Simulation summary

Task: estimate the the study of doping limits (r2SCAN+rVV10, against HSE06's band edges) result for indium monotelluride in #12.
Answer: p-type pinning level E<sub>pin</sub> − E<sub>VBM</sub> -0.47 eV

Q: What does DFT-r2SCAN give for the PdThSe<sub>2</sub>(100) surface in #14?
A: The specific surface energy is 0.64 J/m2.

Q: What does DFT-r2SCAN give for the (312) surface of Sc2Hf2ZrSi3 in Cmcm?
A: The work function Φ is 3.70 eV.

Task: estimate the DFT-HSE06 result for zirconium diselenide in #227.
Answer: calculated direct band gap 0.66 eV, calculated E<sub>g</sub>^SOC 0.48 eV, density ρ 5.19 g cm⁻³ and signed distance to the hull of all other phases (positive above) 14 meV atom⁻¹
In the lab, ZrSe2 (P-3m1) shows a smallest direct gap of 1.61 eV, a band gap of 1.18 eV and a density of 5.47 g/cm³.

Q: What does r2SCAN+rVV10 give for Ba<sub>2</sub>O(N<sub>3</sub>)F in #15?
A: The modulus of rigidity is 16 GPa and the elastic modulus (E) is 43 GPa.

Q: What does DFT-r2SCAN give for Cr<sub>2</sub>B<sub>3</sub> in #63?
A: The largest local moment is 1.70 Bohr magnetons, the J<sub>s</sub> is 0.00 T and the magnitude of the spin polarization at the Fermi level is 0.00 %.

Q: What does r2SCAN+rVV10 give for Hg11Cd15Te20Se6 in R3m?
A: The heat of formation is -0.38 eV per atom.

Q: What does DFT-r2SCAN give for Tc<sub>2</sub>P in #62?
A: The density ρ is 9.40 g cm⁻³, the signed distance to the hull of all other phases (positive above) is 3 meV atom⁻¹, the energy of cohesion is 5.78 eV per atom and the DOS at E<sub>F</sub> is 0.54 per eV per atom.

Q: What does DFT-r2SCAN give for WMo<sub>2</sub>Fe<sub>3</sub>Ge<sub>3</sub> in #156?
A: The volume per atom is 14.5 Å³ per atom.

Q: What does DFT-PBEsol give for KScO<sub>2</sub> in #166?
A: The volume per atom is 13.4 Å³ per atom.

Q: What does DFT-HSE06 give for CuHgBe<sub>2</sub>InTe<sub>5</sub> in #5?
A: The volume per atom is 27.8 Å³ per atom.

Q: What does r2SCAN+rVV10 give for Mg<sub>5</sub>Cd<sub>3</sub>Hf<sub>4</sub>O<sub>16</sub> in #5?
A: The volume per atom is 12.4 Å³ per atom.

Q: What does DFT-r2SCAN give for MoPd in #164?
A: The heat of formation is 0.07 eV per atom.

Task: estimate the DFT-HSE06 result for Cs<sub>4</sub>Zn<sub>3</sub>F<sub>10</sub> in #64.
Answer: calculated direct band gap 7.16 eV

Q: What does optB86b-vdW give for Tl<sub>2</sub>SrTe<sub>2</sub> in #164?
A: The volume per atom is 37.7 Å³ per atom.

Q: What does DFT-r2SCAN give for Rb<sub>17</sub>Na<sub>6</sub>InAl<sub>8</sub>F<sub>48</sub> in #71?
A: The volume per atom is 15.0 Å³ per atom.

Q: What does r2SCAN+rVV10 give for BaAg<sub>2</sub>SnS<sub>4</sub> in #23?
A: The volume per atom is 24.7 Å³ per atom.
In experiments on BaAg2SnS4 (I222), the volume is 24.78 Å³/atom (diffraction).

Q: What does DFT-r2SCAN give for PbLu<sub>5</sub>Y<sub>6</sub>O<sub>18</sub> in #6?
A: The modulus of rigidity is 59 GPa and the elastic modulus (E) is 155 GPa.

Q: What does DFT-r2SCAN give for LiZnGaAs<sub>2</sub> in #115?
A: The modulus of rigidity is 45 GPa and the elastic modulus (E) is 110 GPa.

Q: What does DFT-r2SCAN give for Y<sub>4</sub>O<sub>4</sub>TeF<sub>2</sub> in #139?
A: The net spin moment is 0.00 μB/atom.

Task: estimate the r2SCAN+rVV10 result for RhZnSb in F-43m.
Answer: incompressibility 132 GPa

Task: estimate the DFT-r2SCAN result for Ba<sub>5</sub>Ge<sub>3</sub> in #140.
Answer: incompressibility 25 GPa

Task: estimate the DFT-r2SCAN result for BaSc<sub>8</sub>As<sub>2</sub>Se<sub>8</sub> in #10.
Answer: heat of formation -1.89 eV per atom

Q: What does r2SCAN+U give for Ba<sub>4</sub>Mn<sub>3</sub>Ga(P<sub>2</sub>O<sub>7</sub>)<sub>4</sub> in #1?
A: The density ρ is 4.15 g cm⁻³ and the signed distance to the hull of all other phases (positive above) is 38 meV atom⁻¹.

Q: What does r2SCAN+rVV10 give for orthorhombic SnGaIn2HgP5 in C222_1?
A: The volume per atom is 24.1 Å³ per atom.

Q: What does a learned potential, on a structure that the potential relaxed and DFT didn't give for CsHf3TiN5 in R3m?
A: The mean atomic volume of the structure optimised with a machine-learned potential and not with DFT is 13.19 Å³ per atom, the MLFF formation energy E<sub>form</sub> of the MLFF-optimised structure without DFT re-optimisation is -1.534 eV per atom and the MLP-predicted formation energy with respect to competing phases for a structure relaxed by the MLP only, without DFT is 77 meV atom⁻¹.

Q: What does DFT-r2SCAN give for the ditungsten trinitride(10-12) surface in #193?
A: The specific surface energy is 2.48 J/m2.

Q: What does DFT-r2SCAN give for the Fe<sub>3</sub>Co<sub>2</sub>B<sub>2</sub>(101) surface in #65?
A: The work function Φ is 5.03 eV.

Task: estimate the r2SCAN+U+rVV10 result for the MnAlI<sub>3</sub>(0001) surface in #148.
Answer: specific surface energy 0.12 J/m2

Task: estimate the DFT-HSE06 result for PbDyCuSe<sub>3</sub> in #62 (remark: 4f levels left out).
Answer: calculated direct band gap 2.14 eV and calculated E<sub>g</sub>^SOC 1.73 eV

Task: estimate the DFT-r2SCAN result for IrCd<sub>4</sub> in #229.
Answer: density ρ 8.86 g cm⁻³, signed distance to the hull of all other phases (positive above) 60 meV atom⁻¹, energy of cohesion 2.32 eV per atom and DOS at E<sub>F</sub> 0.51 per eV per atom

Task: estimate the DFT-HSE06 result for CaWO4 in I41/a.
Answer: calculated E<sub>g</sub> 5.68 eV